We ran DFT (PBE) on wurtzite GaN (space group #186) (-2% biaxial strain in the (0001) plane) and found that its mean atomic volume is 11.4 Å3/atom. Measurements on unstrained GaN (P63mc) find a volume of 11.52 Å³/atom (diffraction).
When BaCdOSe (space group #6) is calculated with HSE06 hybrid DFT, the calculated energy band gap is 1.20 eV.
When MgHg2Zn2O5 (space group #12) is calculated with MACE-MPA-0 (machine-learned potential), the ΔEf is -1.15 eV per atom.
When ordered Ta0.5Nb0.5C (space group #187) (at 20 GPa) is calculated with DFT (PBEsol), the N(E) within ~0.2 eV of EF is 0.412 states/eV per atom and the avg. Fermi velocity vF is 6.327 10⁵ m/s.
When bromellite (BeO) is calculated with DFT (PBE), the static dielectric constant ε0 is 7.3. When it is measured, the static permittivity is 6.7 (at 10 GHz).
When Pt2Si3 (space group #194) (-2.25% biaxial strain in the (0001) plane) is calculated with MACE-MPA-0 (machine-learned potential), the strain energy per atom is 13.96 meV/atom and the mean in-plane stress σ∥ (positive = tensile) is -6.211 GPa.
When Ca2TiZrO6 (space group #124) is calculated with DFT (PBEsol), the ΔEf is -3.25 eV per atom.
When Na4BaS2I2 (space group P4/mmm) is calculated with DFT (PBEsol), the mean atomic volume is 33.6 Å3/atom.
When 4H-SiC (-1.6% uniaxial strain along [0001]) is calculated with GFN1-xTB (tight binding) (remark: without LO-TO splitting), the ω_max(Γ) is 783 cm-1. In experiments on unstrained SiC (3-layer polytype, F-43m), the highest zone-centre phonon is 795 cm⁻¹ (Raman).
When ScIn2AlO6 (space group #8) is calculated with DFT (PBE), the mean atomic volume is 13.1 Å3/atom.
When ordered AlAs0.75Sb0.25 (space group #160) is calculated with r2SCAN meta-GGA, the electron effective mass is 0.33 m_0.
We ran DFT (PBE) on BaSrHf2O6 (space group #123) (+1.6% biaxial strain in the (001) plane, other dimensions held) and found that its calculated energy band gap is 3.51 eV.
When InAl2As3 (space group #156) (on the lattice of InAl2Sb3) is calculated with DFT (PBE), the C44 is 23.10 GPa, the ν_VRH is -0.001, the polycrystalline longitudinal elastic wave velocity vl is 3.779 km s⁻¹, the polycrystalline transverse sound velocity is 2.673 km s⁻¹ and the Debye temperature from elastic constants is 270.8 K.
When Cs4Pb3GeBr12 (space group #229) is calculated with LAK, the mean atomic volume is 40.8 Å3/atom.
We ran HSE06@PBE on SrMgF4 (space group #36) and found that its calculated Eg^dir is 8.892 eV.
We ran TPSS on Sr2TiZrO6 (space group #123) and found that its ΔEf is -3.27 eV per atom.
We ran DFT (PBE) on Ba2MgIrO6 (space group #225) (at 5 GPa) (remark: not the ground state) and found that its mean atomic volume is 13.1 Å3/atom.
We ran DFT (PBE) on Mn2AlO4 (space group Imma) and found that its N(E) within ~0.4 eV of EF is 0.360 states/eV per atom and its maximum local spin moment is 3.572 μ_B.
When YAlO3 (space group I4/mcm) is calculated with PW91 (remark: doubtful: it includes the strain energy of another functional's geometry), the energy difference ΔE with respect to the Pm-3m phase is -82.51 meV/atom.
We ran PET-OMat-S (machine-learned potential) on TiMo2SnS8 (space group C2/m) and found that its lowest Γ-point phonon frequency excluding acoustic modes (imaginary reported as negative) is -77.96 cm-1.
We ran SCAN on CrMoNi6 (space group #25) (remark: doubtful: it includes the strain energy of another functional's geometry) and found that its ΔEf is -0.01 eV per atom.
When CeLaSb2Te2 (space group #99) (-0.5% uniaxial strain along [100]) is calculated with DFT (PBEsol) (remark: doubtful), the N(E) within ~0.2 eV of EF is 1.036 states/eV per atom and the spin polarization near the Fermi level is 71.80 %.
We ran PET-OMat-S+D3(BJ) (machine-learned potential) on ZrSiC2 (space group #186) and found that its lowest Γ-point phonon frequency excluding acoustic modes (imaginary reported as negative) is -25.68 cm-1.
We ran DFT (PBE) on MgCrZn4 (space group #186) and found that its net spin moment is 0.64 μB/atom.
When AgCu5Sn2 (space group #6) (-2% biaxial strain in the (010) plane) is calculated with DFT (PBEsol) (remark: doubtful), the N(E) within ~0.2 eV of EF is 0.266 states/eV per atom.
When MgSn5O6 (space group #6) is calculated with PBE+D3(BJ), the electron effective mass is 0.49 m_0.
We ran DFT (PBE) on an isolated sheet of TiSSe (remark: doubtful) and found that its E_vac − E_VBM is 6.20 eV.
When Sn2SbBr (space group P-6m2) (on the lattice of Sn2SbCl) is calculated with DFT (PBEsol) (remark: doubtful: differences from other cells or methods may come from unequal k-meshes, smearings or other settings), the isotropic shear modulus μ (Hill approximation) is 13.18 GPa, the VRH Young's modulus is 36.30 GPa, the C11 is 57.86 GPa, the C12 is 41.07 GPa, the C13 is 47.57 GPa and the C33 is 56.43 GPa.
We ran MACE-MPA-0 (machine-learned potential) on alpha-ThSi2-type LaSi2 (space group #141) and found that its mean atomic volume is 21.4 Å3/atom.
When ScGaAl6N8 (space group C2/m) is calculated with MACE-MPA-0 (machine-learned potential), the lowest Γ-point phonon frequency excluding acoustic modes (imaginary reported as negative) is 144.4 cm-1.
We ran optB86b-vdW on 2H-Si (+1.5% biaxial strain in the (0001) plane) and found that its calculated Eg^dir is 0.797 eV. Measurements on unstrained Si (diamond, Fd-3m) find a smallest direct gap of 3.35 eV (0 K, at zone centre).
We ran EAM (force field) on AgCuPt (space group #156) and found that its compression modulus is 147 GPa.